PBE0@PBE run on Ba2ZnWO6 (Fm-3m, #225), cell parameters taken from Sr2ZnWO6 finished: calculated bandgap energy = 5.53 eV
HSE06@PBE run on ordered GeSe0.5Te0.5 (P2_1/m, #11), sheared by +3.38% between the [100] and [010] axes (remark: doubtful: the k-points may have missed a band edge, or a crossing of bands) finished: calculated bandgap energy = 0.46 eV
optPBE-vdW run on Au5Zn3 (P4/mmm), at 10 GPa finished: calculated bandgap energy = 0.00 eV
r²SCAN+rVV10 run on WTe2 (P6_3mc, #186) finished: calculated bandgap energy = 0.00 eV; vs measured: WTe2 (6-layer polytype, Pmn21): band gap = 0.03 eV (film, doped, 2 layers, 10 K, ARPES)